First-principles data

rVV10 run on triclinic C4H6N4O3S2 (space group P-1), ε_biax = -1.5% in the (100) plane finished: volume = 10.5 A^3/atom [lab value: unstrained C4H6N4O3S2 (P-1): volume 10.81 Å³/atom (100 K, diffraction)]
GGA-PBEsol run on monoclinic FeCo2Pt5Ni2 (space group P2/m) finished: N(E) within ~0.2 eV of EF = 1.075 states/eV per atom, spin polarization P close to the Fermi level = -54.81 %, GH = 113.7 GPa, Hill-averaged Young's modulus = 295.9 GPa, maximum spin magnetic moment on a single atom = 2.979 μB, isotropic Poisson ratio (VRH) = 0.301
LAK run on MgGa2HfN4 (space group P2/m) (remark: doubtful) finished: hole effective mass mh* harmonically averaged over directions = 0.713 m0
SCAN run on CaSc2Pt3 (space group P4/mmm) finished: N(E) within ~0.2 eV of EF = 0.525 states/eV per atom
HSE06+D3 run on trigonal MoCl6 (space group P-31m), 1 GPa (remark: doubtful) finished: hole effective mass mh* harmonically averaged over directions = 1.827 m0
rVV10 run on HfTiTe4 (space group P2/c) finished: N(E) within ~0.4 eV of EF = 0.484 states/eV per atom
HSE run on orthorhombic SrZrO3 (space group Cmcm), +3.6% shear deformation between [100] and [001] finished: computed electronic band gap = 5.06 eV
DSH run on cubic C4H12Br4FeP (space group F-43m), ε_biax = +1% in the (001) plane finished: net magnetic moment μ = 0.23 Bohr magnetons per atom
r²SCAN run on Ru4Ir3RhCo2 (space group C2) finished: N(E) within ~0.2 eV of EF = 0.962 states/eV per atom, spin polarization P close to the Fermi level = -8.96 %, maximum spin magnetic moment on a single atom = 1.663 μB
HSE06+D3 run on C4H8N2S2 (space group C2/c) finished: effective mass of electrons = 1.03 m0
r²SCAN-L run on cubic TaCoPtAl (space group F-43m) finished: computed electronic band gap = 0.00 eV
GGA-PBEsol run on orthorhombic ScB2YN4 (space group Pmm2) (remark: without LO-TO splitting) finished: highest phonon wavenumber at q = 0 (without LO–TO splitting) = 768 1/cm
PET-OMat-S (machine-learned potential) run on orthorhombic ZnTaNbSb3 (space group I2_12_12_1) finished: volume = 20.5 A^3/atom
r²SCAN run on orthorhombic Al2SiO5 (space group Pnnm), 8 GPa finished: threshold energy for strong absorption (10 per micrometer) = 8.395 eV, reflectivity R(λ = 589 nm) = 5.678 %, real refractive index (589 nm) = 1.626, optical extinction coefficient at a wavelength of 589 nm = 0.000, real refractive index (193 nm) = 1.794, optical extinction coefficient at a wavelength of 193 nm = 0.022 [lab value: Al2SiO5 (andalusite, Pnnm) at ambient pressure: refractive index 1.638 (at 589 nm, mean refractive index)]
MN12-SX run on NiCdF6 (space group R-3), +1% uniaxial strain along [0001] finished: computed electronic band gap = 4.36 eV
GGA-PBEsol run on cubic HfMnCoRh (space group F-43m) finished: volume = 14.2 A^3/atom
r²SCAN run on cubic Mg6MnO8 (space group Fm-3m), uniaxial [001] strain of -0.5% finished: maximum spin magnetic moment on a single atom = 2.658 μB
r²SCAN+D3(BJ) run on monoclinic Hf3SSe3Te2 (space group Cm), ε_biax = -0.8% in the (100) plane finished: volume = 26.5 A^3/atom
r²SCAN run on t-HfO2, +1.6% strain along the [110] axis, no transverse cell relaxation finished: uniaxial stress (+ tensile, − compressive) = 8.073 GPa
GGA-PBEsol run on Cu2AlIn5P4S4 (space group I-42m) finished: computed electronic band gap = 0.25 eV
HSE run on orthorhombic AlGaS2Te (space group Imm2) finished: volume = 26.0 A^3/atom
GGA-PBEsol run on monoclinic SrPb5Te6 (space group C2/m) finished: volume = 34.0 A^3/atom
GAM run on BaAg2Pd (space group Cmcm) finished: N(E) within ~0.2 eV of EF = 0.388 states/eV per atom
WC run on tetragonal MgLi2SnS4 (space group I-42m) finished: volume = 22.2 A^3/atom